DFT-r2SCAN gives Ga<sub>3</sub>AlP<sub>3</sub>N (space group Amm2) a V/N of 17.6 A^3/atom.
DFT-PBEsol gives ordered GaAs<sub>0.5</sub>P<sub>0.5</sub> (space group P-4m2) (4:4 superlattice) a V/N of 21.3 A^3/atom.
DFT-PBEsol predicts that TiW<sub>2</sub>NbSi<sub>4</sub> (space group Pmm2) has a V/N of 14.7 A^3/atom.
DFT-r2SCAN predicts that Ti<sub>2</sub>PtPdGa<sub>2</sub> (space group P-6m2) (at a pressure of 12 GPa) has a V/N of 14.2 A^3/atom.
PET-OMat-S (machine-learned potential) gives Sr<sub>3</sub>PbSe<sub>4</sub> (space group Pmmm) a V/N of 31.1 A^3/atom.
r²SCAN+rVV10 gives stannite Cu<sub>2</sub>CoGeSe<sub>4</sub> a V/N of 21.0 A^3/atom.
r²SCAN+SOC gives TiW (space group Fd-3m) a V/N of 16.0 A^3/atom.
DFT-PBEsol gives TiNb<sub>2</sub>Ru<sub>3</sub> (space group P4/mmm) a V/N of 15.0 A^3/atom.
DFT-PBEsol gives BaTiAs2 (space group P63/mmc) (+1.2% biaxial strain in the (0001) plane) a V/N of 23.9 A^3/atom.
SevenNet-0 (machine-learned potential) gives Cd<sub>2</sub>Hg<sub>3</sub>ZnS<sub>6</sub> (space group Cm) a V/N of 25.7 A^3/atom.
SevenNet-l3i5 (machine-learned potential) predicts that SnO<sub>2</sub> (tin dioxide) (space group Pbca) has a V/N of 11.5 A^3/atom. Experimentally, SnO2 (P42/mnm) has a volume of 11.92 Å³/atom (diffraction).
optB88-vdW gives RbAgAsCl<sub>6</sub> (space group C2) a V/N of 30.0 A^3/atom.
DFT-PBEsol gives SrMgBiH (space group P4/nmm) a V/N of 23.2 A^3/atom.
DFT (LDA) gives Ti<sub>2</sub>WGe<sub>2</sub>Si<sub>4</sub> (space group C222) a V/N of 13.9 A^3/atom.
DFT-r2SCAN gives MgHg<sub>3</sub>S<sub>2</sub>Se<sub>2</sub> (space group Fmm2) a V/N of 26.8 A^3/atom.
DFT (LDA) predicts that chalcopyrite zinc tin arsenide (space group I-42d) (+1% equibiaxial strain in (001)) has a V/N of 24.5 A^3/atom. Experimentally, unstrained ZnSnAs2 (I-42d) has a volume of 25.04 Å³/atom (diffraction).